With LDA, we obtain for Mn2 O4 Zn1 (Imma, No. 74) (+1% (001) biaxial strain) a largest atomic spin magnetic moment of 4.488 μ_B.

With HSE06, we obtain for ilmenite-type MnNiO3 (uniaxial strain ∥ [1-100]: +4.5%) (remark: not the ground state) a largest atomic spin magnetic moment of 3.171 μ_B. Experimentally, unstrained MnNiO3 (R-3) has an ordered moment of 2.2 μB (for Mn, neutron diffraction).

With PW91, we obtain for α-MnTe a largest atomic spin magnetic moment of 4.252 μ_B. Experiment gives it an ordered moment of 5 μB (NiAs type, for Mn).

With LAK, we obtain for Cr3 Mn1 Si4 (R3, No. 146) (biaxially strained by +1.6% in the (0001) plane, cell otherwise fixed) (remark: doubtful) a largest atomic spin magnetic moment of 2.173 μ_B.

With PBE, we obtain for In1 O6 V3 (R3, No. 146) (FM) a largest atomic spin magnetic moment of 0.867 μ_B.

Calculations on Al1 F5 Mn1 (Cmcm, No. 63) (antiferromagnetic order between adjacent (001) planes) with LDA yield a largest atomic spin magnetic moment of 4.881 μ_B. Experiment gives Al1 F5 Mn1 (phase not stated) an ordered moment of 4.05 μB (for Mn, 1.2 K).

With PBE, we obtain for Cr1 Fe1 O3 (R3c, No. 161) (-1% (0001) biaxial strain) a largest atomic spin magnetic moment of 3.601 μ_B, a strain energy of 2.279 meV atom⁻¹ and a ⟨σ_∥⟩ (tension positive) of -3.457 GPa.

With PBEsol, we obtain for Li1 O6 Ti1 V2 (Cm, No. 8) (-2.4% (100) biaxial strain) a largest atomic spin magnetic moment of 1.376 μ_B, a strain energy of 2.784 meV atom⁻¹ and a ⟨σ_∥⟩ (tension positive) of -2.780 GPa.

Calculations on Ba2La2MnO6 (I4/mmm) with PBE yield a largest atomic spin magnetic moment of 3.588 μ_B.

With PBE0, we obtain for Fe1 Na2 O3 (Cmc21, No. 36) a largest atomic spin magnetic moment of 3.282 μ_B.

Calculations on GaVCGe (P3m1) (at 3 GPa) with PBEsol (remark: doubtful) yield a largest atomic spin magnetic moment of 0.763 μ_B.

With PBE+U, we obtain for Ca2 Hf1 Mn1 O6 (Fm-3m, No. 225) a largest atomic spin magnetic moment of 2.960 μ_B.

With LDA (VWN)+U, we obtain for Li2CoCl4 (Cmmm) (+1% uniaxial strain along [010]) a largest atomic spin magnetic moment of 2.623 μ_B. Measurements on unstrained Li2CoCl4 (Cmmm) find an ordered moment of 2.1 μB (for Co, 1.5 K, zero-field neutron powder diffraction).

Calculations on Ba1 Mn1 O3 (R3m, No. 160) (+1.5% (0001) biaxial strain) with mBJ yield a largest atomic spin magnetic moment of 2.536 μ_B. When unstrained Ba1 Mn1 O3 (hexagonal, P63/mmc) is measured, the ordered moment is 3 μB (for Mn, 1.8 K).

With PBE+D3(BJ), we obtain for Cl2 V1 (C2/m, No. 12) a largest atomic spin magnetic moment of 2.373 μ_B.

With PBE+U, we obtain for Sr6Y2V4O15 (C2) a largest atomic spin magnetic moment of 1.860 μ_B.

With PBE, we obtain for Co3NiSb6As6 (R-3) a largest atomic spin magnetic moment of 0.000 μ_B.

With PBE+U, we obtain for Li2 Mn3 O8 Ta1 (C2/m, No. 12) a largest atomic spin magnetic moment of 3.792 μ_B.

With RPBE, we obtain for Cr1 H1 O2 (Pm, No. 6) (uniaxial strain ∥ [001]: +2.4%) a largest atomic spin magnetic moment of 2.731 μ_B.

With r2SCAN, we obtain for Li1 Mn3 O4 (C2/m, No. 12) a largest atomic spin magnetic moment of 4.450 μ_B.

With r2SCAN, we obtain for In1 O8 V3 (Pnnm, No. 58) a largest atomic spin magnetic moment of 1.780 μ_B.

With r2SCAN, we obtain for Sr2Y2Fe4O11 (Cmmm) a largest atomic spin magnetic moment of 3.980 μ_B.

With SCAN, we obtain for Ag1 As2 Cu1 Eu2 (P-6m2, No. 187) (keeping the Eu2AgCuP2 lattice) a largest atomic spin magnetic moment of 6.611 μ_B.

Calculations on As1 Br1 Cr1 Cu1 (R3m, No. 160) with PBE yield a largest atomic spin magnetic moment of 3.062 μ_B.